revTPSS predicts that InFeO3 (R-3, #148) has a net magnetic moment of 0.0 μB per atom.
DFT-PBEsol predicts that KLaRuO4 (I4mm, #107) (under biaxial strain of +1.5% in the (001) plane) has a volume of 14 Å³ per atom.
DFT-r2SCAN predicts that rutile-type tantalum dioxide has a density of states within about 0.2 eV of the Fermi level of 0.373 states/eV per atom.
MACE-MPA-0 (machine-learned potential) gives TaNbW2 (P2/m) (-1% biaxial strain in the (001) plane) an energy relative to the unstrained cell of 3.566 meV/atom and a mean in-plane stress, positive in tension of -3.384 GPa.
optB86b-vdW predicts that HfGeSi4N8 (Pm, #6) (under biaxial strain of +2.4% in the (001) plane) has a theoretical band gap of 3.0 eV.
PBE+U gives V2RhO5 (Cmcm, #63) a largest spin moment on one atom of 1.720 μB.
DFT-r2SCAN gives cubic strontium zirconate (Pm-3m, #221) a formation energy of -3.6 eV per atom. In the lab, SrZrO3 (Pnma) shows a formation enthalpy of -1767.3 kJ/mol (298 K).
DFT-PBE predicts that tetragonal lead titanate (P4mm, #99) (under biaxial strain of +1% in the (001) plane) (remark: doubtful: it relaxed to a cell whose proportions differ from the given one's by over 8%) has a volume of 14 Å³ per atom. In experiments on unstrained PbTiO3 (P4mm), the volume is 12.62 Å³/atom (298 K, diffraction).
DFT-PBE gives MgCd2Zn3O6 (C222, #21) (under biaxial strain of +1% in the (010) plane) a theoretical smallest direct gap of 0.559 eV.
PET-OMat-S (machine-learned potential) predicts that TiSi2C3 (I-4m2) (+1% biaxial strain in the (001) plane) has a volume of 12 Å³ per atom.
DFT (LDA) gives L12 PdPt3 a volume of 15 Å³ per atom.
DFT-PBEsol predicts that alpha-Sn (Fd-3m) (+1% biaxial strain in the (001) plane) has a density of states within about 0.2 eV of the Fermi level of 0.070 states/eV per atom, an energy relative to the unstrained cell of 1.028 meV/atom and a mean in-plane stress, positive in tension of 0.583 GPa.
DFT-PBEsol gives fcc silver an elastic constant C44 of 53.70 GPa. Experimentally, it has a C44 of 45.4 GPa (fcc, single crystal, 298 K, adiabatic).
revPBE+D3 predicts that wurtzite ZnS (P63mc) (+1% biaxial strain in the (10-10) plane) has an energy relative to the unstrained cell of 1.648 meV/atom and a mean in-plane stress, positive in tension of 1.398 GPa.
PET-OMAD-S+D3(BJ) (machine-learned potential) gives W2MoSi6 (C222, #21) a formation energy of -0.6 eV per atom.
DFT-PBE gives Pt2Pd2GeSi3 (Pm, #6) a volume of 16 Å³ per atom.
SevenNet-l3i5 (machine-learned potential) gives ScInSiGeO7 (C2, #5) (ordered, space group C2, 0% unlike pairs) a formation energy of -2.4 eV per atom.
PET-OMat-S (machine-learned potential) predicts that CdHgSeTe (Pmm2, #25) (under biaxial strain of -2% in the (001) plane) has an energy relative to the unstrained cell of 3.282 meV/atom and a mean in-plane stress, positive in tension of -0.802 GPa.
DFT-PBEsol gives TiGa (P4/nmm, #129) a lowest optical phonon at the zone centre (negative if imaginary) of 26.48 cm⁻¹.
GFN1-xTB (tight binding) gives GeSi7 (Pm, #6) (remark: without LO-TO splitting) a highest zone-center phonon frequency of 443 cm⁻¹.
DFT-PBEsol gives NbWMoSi6 (Fmm2, #42) a density of states within about 0.2 eV of the Fermi level of 0.289 states/eV per atom.
DFT-PBEsol predicts that SnP (I4mm) has a lattice constant a of 3.819 Å, a lattice constant c of 5.910 Å, a density of 5.766 g/cm³, a mean distance to the nearest neighbour of 2.612 Å and a shortest distance from Sn to another atom of 2.612 Å. Experimentally, it has a = 3.831, c = 5.963 Å (GeP type, tetragonal, high-pressure phase quenched to ambient, powder X-ray diffraction) and a density of 5.68 g/cm³ (GeP type, tetragonal, high-pressure phase quenched to ambient, powder X-ray diffraction).
DFT-HSE06 gives Sc2InN3 (P-3m1, #164) a theoretical band gap of 2.1 eV.
DFT-PBE gives Ge5Si3 (P3m1, #156) (under biaxial strain of +2% in the (0001) plane) a strain normal to the (0001) plane of -0.627 %.
DFT (LDA) predicts that SnSiC2 (P-6m2) (on the lattice of GeSiC2) (remark: without LO-TO splitting) has a highest zone-center phonon frequency of 1179 cm⁻¹.
DFT-PBEsol predicts that GeSi5C6 (P3m1) has a hole mass (harmonic mean over directions) of 0.605 m_e.
WC predicts that TaCrN2 (P3m1, #156) (FM) has a net magnetic moment of 0.3 μB per atom.
rVV10 predicts that Ga2B2N3As (Pmm2, #25) (same cell size and shape as Al2B2N3As) has a theoretical band gap of 1.0 eV.
rigid-ion Morse (force field) gives cubic barium zirconate (Pm-3m, #221) (under biaxial strain of +2% in the (110) plane) a volume of 15 Å³ per atom. When unstrained BaZrO3 (Pm-3m) is measured, the volume is 14.73 Å³/atom (diffraction).
DFT-PBE gives Sb2GeO5 (Cmc21, #36) a theoretical smallest direct gap of 2.332 eV.
DFT-PBEsol gives Sn3S2Se (I4/mmm, #139) a volume of 24 Å³ per atom.
WC predicts that a 2D form of palladium disulfide (PdS2) (remark: doubtful) has a hole mass (harmonic mean over directions) of 2.515 m_e.